Computed values

According to PBEsol, SrCuSb [P6_3/mmc, hexagonal] has an E_form of -0.71 eV/atom.
At the r2SCAN+SOC level, Ag3In2Sn2 [C2/m, monoclinic] (remark: doubtful: it includes the strain energy of another functional's geometry) shows an E_form of 0.07 eV/atom.
According to r2SCAN+D3(BJ), an ultrathin sheet of Ta2CSeTe [P3m1, trigonal] (1L) has an E_form of -0.68 eV/atom.
According to r2SCAN+SOC, LaYAuZn [P4mm] has an E_form of -0.64 eV/atom.
According to LDA, KCuH2 [I-42d, tetragonal] has an E_form of -0.26 eV/atom.
According to r2SCAN, LaY5AsP5 [P1, triclinic] has an E_form of -1.86 eV/atom.
According to PBEsol, ordered Ba0.5Ca0.5SrZnBi2 [Cm, monoclinic] has an E_form of -0.69 eV/atom.
At the PBEsol level, HfW3Pd4Si4 [Pm, monoclinic] shows an E_form of -0.47 eV/atom.
According to rSCAN, AgAu2VSe4 [P-42m, tetragonal] has an E_form of -0.31 eV/atom.
According to r2SCAN, ZrCuGa [P-6m2, hexagonal] has an E_form of -0.52 eV/atom.
At the HSE06 level, FePd3Au [C2/c, monoclinic] (remark: doubtful: it includes the strain energy of another functional's geometry) shows an E_form of -0.27 eV/atom.
At the r2SCAN+rVV10 level, Hf2PSe [R3m, rhombohedral] (remark: doubtful: it includes the strain energy of another functional's geometry) shows an E_form of -1.31 eV/atom.
According to r2SCAN, IrGe [Pnma, orthorhombic] has an E_form of -0.33 eV/atom. In experiments on it, the formation enthalpy is -66.21 kJ/mol (direct synthesis calorimetry).
According to LDA, RbCaCl3 [P4/mbm, tetragonal] (remark: doubtful: it includes the strain energy of another functional's geometry) has an E_form of -2.43 eV/atom.
At the PBEsol level, Sc4RhPd2Au [R-3m, rhombohedral] shows an E_form of -0.89 eV/atom.
At the OFR2 level, FeSeO [P2_1/c, monoclinic] (remark: doubtful: it includes the strain energy of another functional's geometry) shows an E_form of -0.63 eV/atom.
At the rVV10 level, an ultrathin sheet of ZrPt2S6 [C2/m, monoclinic] (1L) shows an E_form of -0.73 eV/atom.
According to PET-MAD-S 1.6 (machine-learned potential), HfTi2Sb [Cmcm, orthorhombic] has an E_form of -0.45 eV/atom.
According to r2SCAN, an ultrathin sheet of PtSnMoS6 [P312, trigonal] (1L) (remark: doubtful: it includes the strain energy of another functional's geometry) has an E_form of -0.44 eV/atom.
According to r2SCAN, SrSbAsO6 [P312] has an E_form of -1.99 eV/atom.
According to r2SCAN, ordered Al0.5In1.5Ge2O7 [R-3m, rhombohedral] has an E_form of -1.96 eV/atom.
According to r2SCAN-L, PdPtPTe3 [C2/m] (remark: doubtful: it includes the strain energy of another functional's geometry) has an E_form of -0.21 eV/atom.
At the r2SCAN-L level, Z-phase NbCrN (remark: doubtful: it includes the strain energy of another functional's geometry) shows an E_form of -0.84 eV/atom.
According to N12, Co5Ag3 [Cmmm, orthorhombic] has an E_form of 0.42 eV/atom.
According to PET-MAD-S 1.6 (machine-learned potential), Hf3Cu4SiGe [P-6, hexagonal] has an E_form of -0.50 eV/atom.
At the PBEsol level, ordered Mg0.4Zn0.6S0.8Se0.2 [Cm, monoclinic] shows an E_form of -1.02 eV/atom.
According to MS0, IrPt2 [P-3m1] (remark: doubtful: it includes the strain energy of another functional's geometry) has an E_form of 0.07 eV/atom.
At the r2SCAN+rVV10 level, In2GaP2Sb [I-4m2, tetragonal] shows an E_form of -0.26 eV/atom.
At the r2SCAN level, Ba2Au4AlGe3 [P-4m2, tetragonal] shows an E_form of -0.56 eV/atom.
At the PBEsol+D3(BJ) level, CsAuSe3 [C2/c, monoclinic] (remark: doubtful: it includes the strain energy of another functional's geometry) shows an E_form of -0.35 eV/atom.
According to r2SCAN, ordered Sr1.5Ca0.5SnO4 [Amm2, orthorhombic] has an E_form of -2.65 eV/atom.
According to PET-OMat-S (machine-learned potential), TaWCr2 [P4/mmm] has an E_form of -0.03 eV/atom.